CdHgSe<sub>4</sub>Zn<sub>2</sub> (#156)
functional: Stillinger-Weber (force field)
volume: 25.2 Å³ per atom

Ni<sub>3</sub>Sb (#221)
functional: BEEF-vdW
volume: 13.2 Å³ per atom
experimental value: Ni3Sb (Pmmn): volume 13.02 Å³/atom (diffraction)

In<sub>2</sub>Li<sub>2</sub>S<sub>3</sub>Se (#5)
functional: DFT-LDA
volume: 22.4 Å³ per atom

chalcopyrite silver aluminum selenide (#122), at 0.5 GPa
functional: MACE-MPA-0 (machine-learned potential)
volume: 25.1 Å³ per atom
experimental value: AgAlSe2 (I-42d) at ambient pressure: volume 23.83 Å³/atom (diffraction)